DFT results

At the DFT-PBEsol level, the tungsten iron gold nitride WFe₂AuN [P4/mmm] (with the lattice vectors of CrFe₂AuN) shows a net magnetic moment μ of 0.6 Bohr magnetons per atom.

At the r2SCAN+rVV10 level, MoSe<sub>2</sub>Te<sub>4</sub>Ti<sub>2</sub> [No. 156] shows a DOS within ~0.2 eV of E<sub>F</sub> of 0.245 states/eV per atom.

According to DFT (r2SCAN), Pu2O3 [P-3m1] (+3.6% uniaxial strain along [11-20]) has an atomic volume of 15 Å^3/atom. In experiments on unstrained Pu2O3 (P-3m1), the volume is 15.21 Å³/atom (diffraction).

At the WC level, intermetallic Mn<sub>3</sub>Fe<sub>2</sub>Pd [No. 156] (remark: not the ground state) shows a DOS within ~0.2 eV of E<sub>F</sub> of 1.376 states/eV per atom, a spin polarisation of the electronic states near the Fermi level of -21.61 % and a max. atomic spin moment m<sub>s</sub> of 3.362 μB.

According to HSEsol, S<sub>2</sub>Se<sub>2</sub>Te<sub>2</sub>Zr<sub>3</sub> [No. 164] (+2% biaxial strain in the (0001) plane) has a calculated minimum direct band gap of 0.820 eV.

According to HSE06+D3, C<sub>3</sub>ClN [No. 11] (at 4.5 GPa) has a cell length a of 4.659 Å, a b-axis lattice constant of 5.481 Å, a c of 5.721 Å, a volumetric mass density of 1.977 g/cm^3, a mean NN distance of 1.263 Å and a distance from carbon to the closest atom in its first coordination shell of 1.158 Å.

At the DFT (LDA) level, CsCl-type HfNi shows a single-crystal elastic constant C44 of 46.94 GPa, a ν<sub>H</sub> of 0.389, a speed of sound (longitudinal, polycrystalline) of 4.214 km/s, a transverse sound velocity v<sub>t</sub> of the polycrystalline aggregate of 1.794 km/s and a Debye temperature Θ<sub>D</sub> from the average sound velocity of 244.8 K.

According to PET-OMat-S (machine-learned potential), CsCuBr3 [I4/mmm] has an atomic volume of 33 Å^3/atom. Experimentally, CsCuBr3 (C2221) has a volume of 30.98 Å³/atom (diffraction).

At the rev-vdW-DF2 level, CTe2 [P-3m1] shows an atomic volume of 21 Å^3/atom.

At the SOGGA11 level, Pb8S5SeTe2 [P2/m] (+1.5% uniaxial strain along [001]) shows a strain energy of 0.711 meV per atom and an applied uniaxial stress (σ > 0 for tension) of 0.597 GPa.

According to evGW@r2SCAN, chalcostibite copper antimony disulphide [No. 62] has an E<sub>onset</sub> (α = 10 μm⁻¹) of 2.025 eV, a spectral reflectance at 589 nm of 42.06 %, a real part of the complex refractive index at 589 nm of 4.594, an extinction coefficient k at 589 nm of 0.648, a real part of the complex refractive index at 193 nm of 1.976 and an extinction coefficient k at 193 nm of 2.085.

At the SevenNet-0+D3(BJ) (machine-learned potential) level, the strontium calcium selenide Sr<sub>2</sub>CaSe<sub>3</sub> [No. 63] (+2.25% shear strain between [001] and [010]) shows a strain energy of 1.067 meV per atom and a shearing stress (τ) of 0.528 GPa.

At the DFT (r2SCAN) level, famatinite-type AsCu<sub>3</sub>Se<sub>4</sub> (+1% biaxial strain in the (110) plane) shows a (110) out-of-plane strain of -0.882 %.

At the GAM level, Ti6IrCo [I4/mmm] shows a DOS within ~0.2 eV of E<sub>F</sub> of 1.174 states/eV per atom, a spin polarisation of the electronic states near the Fermi level of -1.42 % and a max. atomic spin moment m<sub>s</sub> of 1.152 μB.

According to SOGGA11, CrAl3 [I4/mmm] (-2% uniaxial strain along [001]) (remark: not the ground state) has a net magnetic moment μ of 0.4 Bohr magnetons per atom.

At the hybrid DFT (HSE06) level, intermetallic LiNbIrIn [No. 216] shows a formation energy of -0.6 eV atom⁻¹.

At the PET-OMAD-S (machine-learned potential) level, intermetallic Ca<sub>3</sub>Cu<sub>4</sub>In<sub>2</sub> [No. 12] (remark: without LO-TO splitting) shows a maximum zone-center phonon frequency (no LO-TO splitting) of 208 cm⁻¹.

At the DFT-PBEsol level, Y3Ru2Zn4 [C2/m] shows a DOS within ~0.2 eV of E<sub>F</sub> of 0.542 states/eV per atom.

At the DFT-PBEsol level, intermetallic Co<sub>2</sub>Pt<sub>5</sub>Ni<sub>5</sub> [No. 12] shows a net magnetic moment μ of 0.7 Bohr magnetons per atom.

At the DFT (r2SCAN) level, MAX-phase Cr<sub>2</sub>GaN shows a DOS within ~0.2 eV of E<sub>F</sub> of 0.357 states/eV per atom, a spin polarisation of the electronic states near the Fermi level of 2.11 % and a max. atomic spin moment m<sub>s</sub> of 2.537 μB. In experiments on Cr2GaN (P63/mmc), the ordered moment is 1.56 μB (for Cr, 6 K, neutron powder diffraction).

According to DFT-PBEsol, the cesium molybdenum fluoride Cs<sub>2</sub>MoF<sub>6</sub> [No. 164] has a DOS within ~0.2 eV of E<sub>F</sub> of 0.894 states/eV per atom, a spin polarisation of the electronic states near the Fermi level of 100 % and a max. atomic spin moment m<sub>s</sub> of 1.666 μB.

According to PET-OMat-S (machine-learned potential), intermetallic MnGaAl<sub>3</sub> [No. 74] has a lowest optical phonon frequency at Γ (imaginary shown as negative) of -90.60 cm⁻¹.

At the DFT (r2SCAN) level, TiCu5Au4 [C2/m] shows an atomic volume of 14 Å^3/atom.

According to DFT (LDA), the copper bismuth telluride CuBiTe [No. 15] has an atomic volume of 24 Å^3/atom.

According to N12, LaBi [P4/mmm] (on the lattice of LaSb) has a calculated band-gap energy of 0.0 eV. Experimentally, unstrained LaBi (NaCl type, Fm-3m) has a band gap of 0 eV (a metal, no gap).

According to DFT (r2SCAN), BaGa2GeO6 [R-3] has a Voigt–Reuss–Hill shear modulus of 52.34 GPa, a VRH-averaged elastic modulus E of 136.6 GPa, a single-crystal elastic constant C11 of 276.3 GPa, a single-crystal elastic constant C12 of 92.18 GPa and a single-crystal elastic constant C13 of 39.04 GPa.

According to DFT-PBEsol, FeIr6Cu [P4/mmm] (-1.2% uniaxial strain along [110]) has a DOS within ~0.2 eV of E<sub>F</sub> of 1.329 states/eV per atom, a spin polarisation of the electronic states near the Fermi level of 18.82 %, a max. atomic spin moment m<sub>s</sub> of 2.342 μB, a strain energy of 2.764 meV per atom and an applied uniaxial stress (σ > 0 for tension) of -5.318 GPa.

At the PET-OMAD-S (machine-learned potential) level, Na2AlH5 [P4/mmm] shows an incompressibility of 23 GPa.

According to PET-MAD-S 1.6 (machine-learned potential), NbRe<sub>3</sub>S<sub>4</sub>Se<sub>4</sub> [No. 187] (remark: doubtful: it includes the strain energy of another functional's geometry) has a formation energy of -0.4 eV atom⁻¹.

According to BEEF-vdW, MoS<sub>2</sub>Se<sub>2</sub>Sn [No. 6] (at 4 GPa) has a DOS within ~0.2 eV of E<sub>F</sub> of 0.389 states/eV per atom.

According to EAM (force field), intermetallic NiAg<sub>4</sub>Al<sub>5</sub> [No. 156] (-3% biaxial strain in the (0001) plane) (remark: doubtful: it relaxed to a cell whose proportions differ from the given one's by over 8%) has an atomic volume of 16 Å^3/atom.

At the DFT (r2SCAN) level, monoclinic cadmium metasilicate (-1% uniaxial strain along [010]) (remark: without LO-TO splitting) shows a maximum zone-center phonon frequency (no LO-TO splitting) of 1142 cm⁻¹.